Simulation summary

Formula & Space group & System & Functional & Result & measured \\
\hline
PbSnSi$_{2}$O$_{8}$ & P2/m & - & r2SCAN & ρ 6.850 g/cc; nearest-neighbor distance averaged over all atoms 1.842 Å; unit cell dimension a 4.539 Å; lattice parameter b 2.986 Å; c 9.127 Å; lattice angle β of the conventional cell 91.52 ° & - \\
PbSnCd$_{2}$PSb$_{3}$ & P1 & - & r2SCAN & ρ 5.929 g/cc; nearest-neighbor distance averaged over all atoms 2.677 Å; unit cell dimension a 6.407 Å; lattice parameter b 6.474 Å; c 7.807 Å; mean bond length at the Sn site for 4-fold coordination 2.762 Å & - \\
VW$_{2}$Si$_{6}$ & Fmmm & - & r2SCAN & ρ 8.232 g/cc; nearest-neighbor distance averaged over all atoms 2.574 Å; unit cell dimension a 4.504 Å; lattice parameter b 7.790 Å; c 13.50 Å; average V-site bond length (10 nearest neighbors) 2.585 Å & - \\
Al$_{8}$CdCaO$_{14}$ & C2 & - & r2SCAN & ρ 3.336 g/cc; nearest-neighbor distance averaged over all atoms 1.793 Å; unit cell dimension a 12.72 Å; lattice parameter b 8.871 Å; c 5.428 Å; lattice angle β of the conventional cell 105.8 ° & - \\
marcasite-type OsP$_{2}$ & Pnnm & - & r2SCAN & ρ 9.436 g/cc; nearest-neighbor distance averaged over all atoms 2.277 Å; unit cell dimension a 5.100 Å; lattice parameter b 5.911 Å; c 2.944 Å; average P-site bond length (4 nearest neighbors) 2.341 Å & density = 9.531 g/cm³ (300 K), a = 5.084, b = 5.874, c = 2.904 Å (120 K, diffraction, on the paper's own axes) \\
CuSnSbTe & R3m & - & r2SCAN & ρ 5.958 g/cc; nearest-neighbor distance averaged over all atoms 2.639 Å; unit cell dimension a 4.390 Å; c 21.62 Å; first-shell ⟨d⟩ at the Sb site 2.587 Å & - \\
Al$_{2}$CuSe$_{4}$ & I$\bar{4}$2m & - & r2SCAN & ρ 4.404 g/cc; nearest-neighbor distance averaged over all atoms 2.400 Å; unit cell dimension a 5.292 Å; c 11.67 Å; average Cu-site bond length (4 nearest neighbors) 2.418 Å & - \\
Pt$_{2}$RbSe$_{3}$ & R$\bar{3}$m & - & r2SCAN & ρ 7.264 g/cc; nearest-neighbor distance averaged over all atoms 2.633 Å; unit cell dimension a 7.431 Å; c 20.44 Å; average Rb-site bond length (19 nearest neighbors) 4.012 Å & - \\
Al$_{3}$Cu$_{6}$Sr$_{2}$Ba & C2/m & - & r2SCAN & ρ 4.933 g/cc; nearest-neighbor distance averaged over all atoms 2.623 Å; unit cell dimension a 7.451 Å; lattice parameter b 12.91 Å; c 5.961 Å; lattice angle β of the conventional cell 114.5 ° & - \\
SnGa$_{2}$Si$_{3}$O$_{11}$ & P1 & - & r2SCAN+D3(BJ) & ρ 3.755 g/cc; nearest-neighbor distance averaged over all atoms 1.681 Å; unit cell dimension a 5.251 Å; lattice parameter b 5.289 Å; c 9.429 Å; average Ga-site bond length (5 nearest neighbors) 1.922 Å & - \\
Y2GeBrCl & C2/m & - & r2SCAN+D3(BJ) & ρ 4.392 g/cc; nearest-neighbor distance averaged over all atoms 2.842 Å; unit cell dimension a 20.25 Å; lattice parameter b 4.095 Å; c 7.080 Å; lattice angle β of the conventional cell 109.6 ° & - \\
Sc$_{8}$Si$_{5}$C & I$\bar{4}$ & - & r2SCAN & ρ 3.257 g/cc; nearest-neighbor distance averaged over all atoms 2.548 Å; unit cell dimension a 7.954 Å; c 8.253 Å; mean bond length at the C site for 4-fold coordination 2.361 Å; mean bond length at the Si site for 4-fold coordination 2.684 Å & - \\
Hf2ZrTe3H6 & Cm & - & PBEsol & ρ 8.612 g/cc; nearest-neighbor distance averaged over all atoms 2.224 Å; unit cell dimension a 6.146 Å; lattice parameter b 10.64 Å; c 5.342 Å; lattice angle β of the conventional cell 112.5 ° & - \\
GePb2Te3 & P-3m1 & - & PBEsol & ρ 7.836 g/cc; nearest-neighbor distance averaged over all atoms 3.097 Å; unit cell dimension a 4.410 Å; c 10.95 Å; average Pb-site bond length (6 nearest neighbors) 3.205 Å & - \\
AlInGaAsP2 & C2221 & - & HSE06 & ρ 4.217 g/cc; nearest-neighbor distance averaged over all atoms 2.419 Å; unit cell dimension a 5.673 Å; lattice parameter b 17.05 Å; c 5.673 Å; mean bond length at the In site for 4-fold coordination 2.571 Å & - \\
ZnSe & - & +2% isotropic strain within the (110) plane & r2SCAN & ρ 5.141 g/cc; nearest-neighbor distance averaged over all atoms 2.465 Å; minimum first-shell distance around Se 2.465 Å; maximum distance from Se to its first-shell neighbors 2.484 Å; lattice strain Δd/d$_{0}$ of the (110) planes -1.386 % & unstrained ZnSe (F-43m): density = 5.26 g/cm³ (300 K) \\
Re$_{3}$S$_{3}$Se$_{2}$Te & P3m1 & - & rVV10 & ρ 8.433 g/cc; nearest-neighbor distance averaged over all atoms 2.506 Å; unit cell dimension a 3.350 Å; c 19.05 Å; average Re-site bond length (6 nearest neighbors) 2.530 Å & - \\
Cu$_{2}$BeGeTe$_{4}$ & I$\bar{4}$2m & - & r2SCAN & ρ 5.810 g/cc; nearest-neighbor distance averaged over all atoms 2.521 Å; unit cell dimension a 5.869 Å; c 11.93 Å; average Ge-site bond length (4 nearest neighbors) 2.659 Å & - \\
IrPtRh2 & P2/m & - & r2SCAN & ρ 17.31 g/cc; nearest-neighbor distance averaged over all atoms 2.716 Å; mean bond length at the Ir site for 12-fold coordination 2.720 Å; mean bond length at the Pt site for 12-fold coordination 2.720 Å & - \\
Zn$_{3}$MgSeS$_{2}$Te & Amm2 & - & r2SCAN & ρ 4.370 g/cc; nearest-neighbor distance averaged over all atoms 2.418 Å; unit cell dimension a 4.035 Å; lattice parameter b 8.116 Å; c 11.40 Å; mean bond length at the Se site for 4-fold coordination 2.497 Å & - \\
RuRh3 & P63/mmc & - & r2SCAN & ρ 12.44 g/cc; nearest-neighbor distance averaged over all atoms 2.663 Å; unit cell dimension a 5.406 Å; c 4.322 Å; average Ru-site bond length (12 nearest neighbors) 2.683 Å & - \\
CdNaCs$_{2}$F$_{6}$ & Fm$\bar{3}$m & +3.6% isotropic strain within the (001) plane & r2SCAN & ρ 4.607 g/cc; nearest-neighbor distance averaged over all atoms 2.366 Å; minimum first-shell distance around Cs 3.176 Å; maximum distance from Cs to its first-shell neighbors 3.267 Å; lattice strain Δd/d$_{0}$ of the (001) planes -2.396 % & - \\
Hg$_{4}$SSe$_{3}$ & Pm & - & r2SCAN & ρ 7.757 g/cc; nearest-neighbor distance averaged over all atoms 2.619 Å; unit cell dimension a 7.080 Å; lattice parameter b 4.321 Å; c 7.497 Å; lattice angle β of the conventional cell 90.02 ° & - \\
PtRh & R-3m & - & PBEsol & ρ 17.35 g/cc; nearest-neighbor distance averaged over all atoms 2.716 Å; unit cell dimension a 2.728 Å; c 13.28 Å; average Rh-site bond length (12 nearest neighbors) 2.722 Å & - \\